DFT results

Ba1 Ge4 P4 Sr1 [P2/m, No. 10] / r2SCAN meta-GGA (remark: doubtful: it includes the strain energy of another functional's geometry) / E$_{form}$ -0.43 eV per atom
B2 cobalt monosilicide, biaxially strained by -2.25% in the (001) plane / GW (G₀W₀@PBE) / calculated band gap E$_{g}$ 0.00 eV
NiRu [P4/mmm] / HSE06 hybrid DFT / E$_{form}$ 0.28 eV per atom
Ge1 Sb2 Se4 [R$\bar{3}$m, No. 166] / r2SCAN+rVV10 / a 4.008 Å / cell parameter along the c axis 38.77 Å / D$_{calc}$ 5.837 g/cm^3 / mean distance to the closest neighbouring atom 2.793 Å / shortest Se–neighbor distance in the first coordination shell 2.783 Å / d$_{max}$ from Se to its first coordination shell 2.996 Å
Sr3Ca3CoCu2Al3 [Cm] / SevenNet-0 (machine-learned potential) / Hill-averaged shear modulus G$_{H}$ 8.01 GPa / Young's modulus (Voigt–Reuss–Hill average) 21.32 GPa / Γ-point frequency of the computational cell's topmost phonon branch 275.3 cm⁻¹ / energy relative to the composition-weighted average of SrCaCuAl and SrCaCoAl in their R3m forms 0.412 meV atom⁻¹ / Poisson's ratio (Voigt–Reuss–Hill average) 0.330 / longitudinal wave velocity of the polycrystalline aggregate 3.286 km s⁻¹
Be1 P2 Rb4 [R$\bar{3}$m, No. 166] / PET-MAD-S 1.6 (machine-learned potential) (remark: without LO-TO splitting) / highest optical phonon frequency at Γ 850 cm⁻¹
F6 K3 Zn1 [P$\bar{1}$, No. 2] / r2SCAN meta-GGA / volume per atom 16.3 Å^3/atom
zinc oxide, biaxially strained by +1.6% in the (11$\bar{2}$0) plane / Tersoff (force field) / volume per atom 12.0 Å^3/atom; vs experiment: unstrained ZnO (P63mc): volume = 11.80 Å³/atom (diffraction)
Ba1 N2 Se4 Sr1 Ta2 [I4mm, No. 107] / DFT-LDA / density of states within about 0.2 eV of the Fermi energy 0.164 states/eV per atom
ScAgHfS4 [Imma] / DFT (PBEsol) / orientationally averaged effective hole mass (harmonic average) 0.324 m₀ / Hill-averaged shear modulus G$_{H}$ 25.67 GPa / Young's modulus (Voigt–Reuss–Hill average) 69.62 GPa / Poisson's ratio (Voigt–Reuss–Hill average) 0.356 / longitudinal wave velocity of the polycrystalline aggregate 4.719 km s⁻¹
P2 V3 Zr1 [I4mm, No. 107] / HSE06 hybrid DFT / bulk modulus 198 GPa
ZnIn4N4S [R3m], -2% biaxial strain in the (0001) plane / DFT (PBEsol) / lowest optical-branch frequency at the BZ center (negative for an imaginary mode) 40.16 cm⁻¹